First-principles data

crystal; symmetry; case; functional; result; lab value
tetragonal SnHgCu2Te4; I-4; -; Boltzmann transport at a constant relaxation time (r2SCAN's bands fitted to HSE06's, with spin-orbit coupling); Fermi surface complexity factor at room temperature for a hole concentration of 10²⁰ cm⁻³ 1.6; -
monoclinic ordered CdSb0.25P0.75; Pc; temperature: 600, bands: hse06, carriers: holes, doping: 19; derived from AMSET without the carriers' screening of phonons (r2SCAN's bands fitted to HSE06's, with spin-orbit coupling), and from the phonons' Boltzmann equation (r2SCAN+rVV10); dimensionless figure of merit at 600 K, optimized over hole concentration, with the phonon thermal conductivity scaled from 300 K 1.08; -
Al2CS; R-3m; -; HSE06; computed energy gap 3.29 eV; -
monoclinic ordered Mg0.5Zn0.5SiP2; P2_1; -; r2SCAN+rVV10; computed minimum direct band gap 1.73 eV; -
tetragonal ordered Cd0.25Zn0.75In; I4/mmm; -; r2SCAN+rVV10; magnetic moment 0.00 Bohr magnetons per atom; -
monoclinic Ti2ScNaO6; C2/c; -; r2SCAN; average volume per atom 13.3 Å^3/atom; -
hexagonal Zn4Hg3Se7; P6_3; temperature: 300; r2SCAN; κL,c(300 K) from DFT (r2SCAN) + phonon BTE 1.02 W/m-K; -
monoclinic NbZr5N6; C2/m; -; linear response in r2SCAN; dimensionless e-ph coupling constant 1.25; -
ScHfN2; P4/mmm; -; r2SCAN; resistivity ρ at 300 K 10.1 μΩ-cm; -
monoclinic CdLuF5; P2_1/c; -; PBE0, of the electrons alone, at long wavelengths; "optical refractive index 1.571; birefringence 0.009"; -
orthorhombic magnesium germanium nitride; Pmc2_1; -; r2SCAN; computed energy gap 2.55 eV; MgGeN2 (Pna21): band gap 4.28 eV (film, optical transmittance)
tetragonal BeZnGeSiN4; I-4; -; r2SCAN; magnetic moment 0.00 Bohr magnetons per atom; -